compound	symmetry	system	functional	remark	calculated bandgap [eV]	observed
trigonal SrBa<sub>2</sub>Si<sub>6</sub>N<sub>2</sub>O<sub>12</sub>	P3	-	r2SCAN	-	5.32	-
rutile titanium dioxide(001) surface	-	thickness t = 4.4 Å	PBE	-	1.37	bulk TiO2 (rutile, P42/mnm): band gap 3.03 eV (direct forbidden)
zinc-blende Si<sub>0.5</sub>Ge<sub>0.5</sub>	F-43m	-	r2SCAN	-	0.78	Si0.5Ge0.5 (alloy, amorphous): optical gap 1.45 eV (film, hydrogenated a-Si,Ge:H, about 50 at.% Ge, glow discharge, Tauc plot)
trigonal SnAlSrH(11-20) surface	P3m1	thickness t = 6.7 Å	r2SCAN	-	0.25	-
Sb2S3	Pnma	-	HSE06@PBE	-	1.71	band gap 1.72 eV (stibnite)
rhombohedral InAl<sub>3</sub>AsSb<sub>3</sub>	R3m	-	PBEsol	-	0.50	-
cubic ordered Ge<sub>0.25</sub>Si<sub>0.75</sub>C	P-43m	-	PBEsol	-	1.51	-
triclinic Al<sub>3</sub>Ga<sub>3</sub>As<sub>4</sub>P<sub>2</sub>	P1	-	HSE06	-	2.15	-
trigonal Zn<sub>5</sub>MgO<sub>6</sub>	P31m	-	HSE06@PBE	-	2.86	-
rhombohedral InCdScO<sub>4</sub>(11-20) surface	R3m	thickness t = 8.5 Å	PBE0+D3(BJ)-ATM	-	3.85	-
SnGe3	R3m	(11-20) surface, 4.2 Å film, hydrogen-capped	PBE	-	1.64	-
tetragonal ordered Zr<sub>0.5</sub>Ti<sub>0.5</sub>O<sub>2</sub>	I-4m2	-	PBE	-	2.19	Zr0.5Ti0.5O2 (alloy, Pbcn): band gap 3.65 eV (diffuse reflectance at room temperature)
monoclinic Sn<sub>2</sub>Si<sub>6</sub>Ge<sub>5</sub>C<sub>3</sub>	C2	-	PBE	-	0.00	-
TiTaRu2	P4/mmm	(110) surface, 8.8 Å film	LDA	-	0.00	-
orthorhombic Bi<sub>2</sub>K<sub>4</sub>O<sub>5</sub>	Amm2	-	PBE	-	0.00	-
antifluorite lithium sulfide(111) surface	Fm-3m	thickness t = 9.9 Å	HSE03	-	4.19	-
SnGeS2Se2	Pm	sheet, 2 layers	HSE06@PBE	-	0.80	-
Sn<sub>2</sub>HfS<sub>5</sub>Se	-	two-dimensional crystal	PBEsol	-	0.79	-
hexagonal bismuth tellurochloride (BiTeCl)	P6<sub>3</sub>mc	two-dimensional crystal, 3-layer slab	PBE+D3(BJ)	-	0.28	BiTeCl (P63mc): band gap 0.77 eV (an absorption edge that doping may raise slightly, at 5 K, by infrared transmission, on thin flakes)
rock-salt SrTe	Fm-3m	(110) surface, 11.9 Å film	PBE	-	1.43	bulk SrTe (Fm-3m): smallest direct gap 3.6 eV (optical spectroscopy)
rhombohedral AgLaO<sub>2</sub>(11-20) surface	R-3m	thickness t = 3.8 Å	HSE06@PBE	-	4.05	-
monoclinic Ga<sub>5</sub>InAs<sub>6</sub>(010) surface	Cm	thickness t = 12.4 Å	LDA	doubtful: the result may owe much to the strain of another method's geometry	0.66	-
tetragonal zinc oxide (ZnO)	P4<sub>2</sub>/mnm	(100)-oriented surface, thickness t = 5.5 Å	HSE06@PBE	doubtful: differences from other cells or methods may come from unequal k-meshes, smearings or other settings	3.24	bulk ZnO (phase not stated): band gap 3.4 eV (bulk, experimental value)
SiGeN2O	P21	-	B3LYP+D3(BJ)	-	5.47	-